Simulation summary

Formula & Space group & Case & Method & Remark & Result & experimental value \\
\hline
Rh5Al & No. 123 & - & DFT-LDA & - & density of states within about 0.2 eV of the Fermi energy 1.044 states/eV per atom & - \\
HfWNb2C4 & No. 47 & - & HSE06 hybrid DFT & - & ΔEf -0.57 eV per atom & - \\
ZrSeHI & No. 8 & - & rVV10 & - & volume 21.3 A^3/atom & - \\
PbB2O3F2 & No. 157 & - & r²SCAN+rVV10 & - & CBM effective mass 0.97 m_e & - \\
cubic perovskite RbZnF3 & Pm-3m & - & TASK & - & computed VBM–CBM gap 6.26 eV & - \\
ThCr2Si2-type BaNi2As2 & - & - & DFT (PBEsol) & - & ΔEf -0.70 eV per atom & - \\
Ag2HgPbTe4 & No. 121 & - & r2SCAN meta-GGA & - & unit-cell parameter a 6.554 Å; c-axis lattice parameter 12.98 Å; ρ_calc 6.757 g cm⁻³; mean nearest-neighbour distance 2.799 Å & - \\
InAu2Sb & No. 6 & +0.75% uniaxial strain along [010] & WC & - & density of states within about 0.2 eV of the Fermi energy 0.404 states/eV per atom; average band velocity magnitude at EF 8.998 10⁵ m/s & - \\
ordered ZnSe0.5Te0.5 & No. 156 & - & DFT (PBEsol) & without LO-TO splitting & maximum zone-center phonon frequency (no LO-TO splitting) 230 cm-1 & - \\
ordered Sr0.5Ca0.5HfO3 & No. 26 & - & DFT (PBEsol) & doubtful: two programs disagree under PBEsol & directionally averaged hole effective mass (harmonic mean) 0.871 m_e & - \\
Heusler HfPd2Sn & No. 225 & -1.6% biaxial strain in the (001) plane & HSE06 hybrid DFT & - & lowest zone-centre optic mode frequency (negative when imaginary) 94.88 cm-1 & - \\
indium(III) antimonide-IV & No. 63 & +1.2% uniaxial strain along [100] & r2SCAN meta-GGA & - & volume 28.9 A^3/atom & unstrained InSb (F-43m): volume = 34.12 Å³/atom (diffraction) \\
GaSb3Se3Te3 & No. 6 & - & r²SCAN+rVV10 & - & unit-cell parameter a 7.091 Å; b lattice parameter 4.048 Å; c-axis lattice parameter 10.22 Å; ρ_calc 6.074 g cm⁻³; mean nearest-neighbour distance 2.739 Å; ∠(a, c) of the conventional cell 100.5 degrees & - \\
CdSiN2 & No. 122 & -1.2% biaxial strain in the (001) plane & DFT-LDA & - & volume 11.3 A^3/atom & - \\
CdB2O4 (cadmium metaborate) & No. 66 & +1.6% uniaxial strain along [100] & HSE06 hybrid DFT & - & computed VBM–CBM gap 4.95 eV & - \\
Cs2NaIrCl6 & No. 225 & +1.6% uniaxial strain along [110], other dimensions held & HSE06 hybrid DFT & - & computed minimum direct energy gap 3.062 eV & - \\